{"formula": "hexagonal NiTe", "xc": "GGA-PBEsol", "elastic Debye temperature [K]": 270.5}
{"formula": "tetragonal Ge2Si", "sg": "I4_1/amd", "case": "+3% (001) biaxial strain", "xc": "GGA-PBE", "volume [Å³ per atom]": 23.6}
{"formula": "rhombohedral AlInP2", "sg": "R-3m", "case": "lattice parameters set to InGaP2 values", "xc": "r²SCAN", "resistivity times mean free path, ρλ (in the basal plane) [10⁻¹⁶ Ω m²]": 15.26, "resistivity times mean free path, ρλ (along c) [10⁻¹⁶ Ω m²]": 10.86}
{"formula": "AlB2-type LuB2", "sg": "P6/mmm", "xc": "PET-OMAD-S (machine-learned potential)", "bulk modulus [GPa]": 178}
{"formula": "Cu3Au-type Ir3Nb", "xc": "PET-OMAD-S (machine-learned potential)", "Poisson's ratio (Hill average)": 0.240, "longitudinal speed of sound in a polycrystal [km/s]": 5.428, "transverse speed of sound in a polycrystal [km/s]": 3.174, "elastic Debye temperature [K]": 428.3}
{"formula": "B2NAs", "sg": "P-4m2", "xc": "revPBE", "formation energy [eV per atom]": 0.19}
{"formula": "2H-ZnS", "case": "-2% (11-20) biaxial strain", "xc": "GGA-PBEsol", "bulk modulus [GPa]": 87, "experimental value": "unstrained ZnS (P63mc): bulk modulus 76 GPa (single crystal)"}
{"formula": "chalcopyrite InLiTe2", "sg": "I-42d", "xc": "GGA-PBEsol", "shear modulus (Hill average) [GPa]": 10.33, "Young's modulus (Hill average) [GPa]": 27.38, "elastic constant C11 [GPa]": 33.38, "elastic constant C12 [GPa]": 19.96, "elastic constant C13 [GPa]": 22.86, "elastic constant C33 [GPa]": 38.34}
{"formula": "cubic CsGeBr3", "sg": "Pm-3m", "case": "on the lattice of CsCdBr3", "xc": "SCAN", "electron effective mass [electron masses]": 0.12}
{"formula": "B2 CuY", "xc": "LAK", "density of states within about 0.2 eV of the Fermi level [states/eV per atom]": 0.581, "mean Fermi velocity [10⁵ m/s]": 6.122}
{"formula": "L21 AlCu2Ti", "case": "pressure: 8 GPa", "xc": "GGA-PBEsol", "density of states within about 0.2 eV of the Fermi level [states/eV per atom]": 0.412, "mean Fermi velocity [10⁵ m/s]": 5.022, "shear modulus (Hill average) [GPa]": 74.12, "Young's modulus (Hill average) [GPa]": 195.8, "elastic constant C11 [GPa]": 226.0, "elastic constant C12 [GPa]": 160.5}
{"formula": "hexagonal ZrVC2", "sg": "P-6m2", "xc": "r²SCAN", "elastic constant C13 [GPa]": 88.37, "elastic constant C33 [GPa]": 521.3, "elastic constant C44 [GPa]": 136.9, "Drude plasma energy (mean over directions) [eV]": 3.573, "Drude plasma energy (in the basal plane) [eV]": 2.606, "Drude plasma energy (along c) [eV]": 4.972}
{"formula": "ZnTe", "sg": "F-43m", "xc": "GGA-PBEsol", "shear modulus (Hill average) [GPa]": 24.18, "Young's modulus (Hill average) [GPa]": 62.59, "elastic constant C11 [GPa]": 71.61, "elastic constant C12 [GPa]": 40.28, "elastic constant C44 [GPa]": 32.35, "experimental value": "shear modulus 23 GPa (polycrystal, 298 K), Young's modulus 61.1 GPa, C11 71.3 GPa (300 K), C12 40.7 GPa (cubic), C44 31.1 GPa (cubic, single crystal, 298 K)"}
{"formula": "trigonal Al2In2P3As", "sg": "P3m1", "xc": "GGA-PBEsol", "formation energy [eV per atom]": -0.33}
{"formula": "L12 MgAg3", "xc": "RPBE", "mean Fermi velocity [10⁵ m/s]": 13.10}
{"formula": "trigonal NbTi2CN2", "sg": "P3m1", "xc": "WC", "remark": "doubtful: it includes the strain energy of another functional's geometry", "formation energy [eV per atom]": -1.60}